Calculated properties

Q: What does r2SCAN give for CmHO (space group F-43m)?
A: The V/N is 13.6 Å^3/atom.

Experiment gives Re3As7 (Im-3m) a volume of 16.55 Å³/atom (diffraction).
Q: What does r2SCAN give for Re3As7 (space group Im-3m)?
A: The V/N is 17.0 Å^3/atom.